| crystal | space group | experiment | theory | result |
|---|---|---|---|---|
| KBa2CrTe5 | P21/m | - | r2SCAN+rVV10 | V/N 33.6 Å³/atom |
| monoclinic KAuS₂ | #13 | - | HSEsol | V/N 30.5 Å³/atom |
| zircon-type ScVO4 | I41/amd | - | r2SCAN+rVV10 | E_f -3.18 eV atom⁻¹ |
| hexagonal Hf₂ZnB₂ | #187 | - | GGA-PBE | magnetic moment 0.00 μB per atom |
| monoclinic PbS | #11 | PbS (Fm-3m): highest zone-centre phonon 65 cm⁻¹ (at 300 K) | PBEsol, harmonic | lowest Γ-point optical phonon frequency (PBEsol, negative if imaginary) 13 cm-1; PBEsol maximum zone-center phonon frequency without the nonanalytic term 283 cm-1; lowest phonon frequency at cell-doubling q-points (PBEsol, negative if imaginary) 3 cm-1; maximum phonon frequency (PBEsol) 285 cm-1 |
| Cs2FeO3 | Cmcm | - | r2SCAN+U | calculated band gap 0.51 eV |
| orthorhombic Sr₂CoO₃Cl | #59 | - | r²SCAN | E_f -2.42 eV atom⁻¹ |
| cubic TiFeOsGe | #216 | - | r²SCAN | calculated band gap 0.55 eV |